Calculated properties

formula; symmetry; system; method; vt (polycrystal) [km/s]; Debye temperature from elastic constants [K]; measured
ordered AlAs0.5Sb0.5; No. 115; (001) biaxial strain, ε = -2%; DFT (PBEsol); 2.855; 322.6; -
Al1 As3 B2; No. 119; -; DFT (PBEsol); 4.043; 523.5; -
Na2HgO2; I4/mmm; -1.5% biaxial strain in the (001) plane; DFT (PBEsol); 2.015; 271.3; -
Rh2AlZn; P4/mmm; -; PET-OMAD-S (machine-learned potential); 3.196; 450.2; -
Mo1 Pt1; No. 51; -; DFT (PBEsol); 3.110; 419.5; -
Na8 O1 S3; No. 221; -; PET-OMAD-S (machine-learned potential); 2.951; 356.2; -
ordered CaTe0.5Se0.5; No. 123; -; PET-OMAD-S (machine-learned potential); 2.591; 280.8; -
ordered Zn0.5Hg0.5Te; No. 115; -; DFT (PBEsol); 1.589; 168.6; -
Ba2SeS; P4/mmm; -; DFT (PBEsol); 2.261; 231.9; -
Sc3TiN4; Pm-3m; -; PET-OMAD-S (machine-learned potential); 6.295; 941.3; -
ordered Ta0.75Nb0.25; No. 225; -; PET-OMAD-S (machine-learned potential); 1.239; 161.2; Ta0.75Nb0.25 (alloy, Im-3m): Debye temperature 260 K
Ag1 Al1; No. 123; -; PET-OMAD-S (machine-learned potential); 1.609; 215.1; -
Pb3 Sn1 Te4; No. 221; -; PET-OMAD-S (machine-learned potential); 1.629; 169.0; -
Mo1 Nb3; No. 225; -; PET-OMAD-S (machine-learned potential); 1.994; 262.0; Mo1 Nb3 (alloy, Im-3m): Debye temperature 305 K (calorimetric, low-temperature specific heat)
Au1 Cu2 Y3; No. 164; -; PET-OMAD-S (machine-learned potential); 2.048; 247.8; -
SrCaMg4Sb4; C2/m; -; PET-OMAD-S (machine-learned potential); 2.497; 269.4; -
GaAl2N3; P3m1; -1% biaxial strain in the (0001) plane; DFT (PBEsol); 5.138; 774.6; -
delafossite AgInO2; R-3m; +3% biaxial strain in the (0001) plane; DFT (PBEsol); 2.102; 284.7; -
ordered K0.25Li0.75I; No. 221; -; PBE+D3(BJ); 1.781; 186.9; -
Zn4SeO3; P-43m; -; DFT (PBEsol); 2.419; 336.4; -
B1 In1 P1 Sb1; No. 160; (0001) biaxial strain, ε = -1.5%; DFT (PBEsol); 2.947; 353.8; -
ordered Na0.25Li0.75F; No. 221; -; DFT (PBEsol); 4.118; 642.9; -
ordered Sr0.75Ca0.25O; No. 221; -; DFT (PBEsol); 3.670; 478.7; -
ordered Sc0.5Al0.5N; No. 166; (0001) biaxial strain, ε = -1.6%; DFT (PBEsol); 6.395; 995.6; -